Calculated properties

## ilmenite-type ZnSiO3 in R-3, +3.6% uniaxial strain along [0001]
HSE results
atomic volume: 9.3 Å³/atom
lab value: unstrained ZnSiO3 (C2/c): volume 11.05 Å³/atom (diffraction)

## Cu₃AsS₄ in P-43m, +2% [001] uniaxial strain
GGA-PBEsol results
atomic volume: 17.9 Å³/atom
lab value: unstrained Cu3AsS4 (Pmn21): volume 18.27 Å³/atom (diffraction)

## C₁₂H₁₁Cl₃CoN₆ in P-1
r2SCAN+D3(BJ) results
atomic volume: 11.7 Å³/atom
lab value: volume 11.87 Å³/atom (100 K, diffraction)

## Sc₂PdCu in Fm-3m
r2SCAN+SOC results
atomic volume: 17.5 Å³/atom

## SrMoW₅S₈ in P1, pressurized to 5 GPa
PET-MAD-S 1.6 (machine-learned potential) results
atomic volume: 18.1 Å³/atom

## Ba₆SnO₈ in Fm-3m, (001)-plane biaxial strain: +1.5%
rigid-ion Morse (force field) results
atomic volume: 21.4 Å³/atom

## YScIn₂N₄ in R3m
r²SCAN results
atomic volume: 12.9 Å³/atom

## TiNbSi₄ in F222, -3.6% [010] uniaxial strain
MACE-MPA-0 (machine-learned potential) results
atomic volume: 14.1 Å³/atom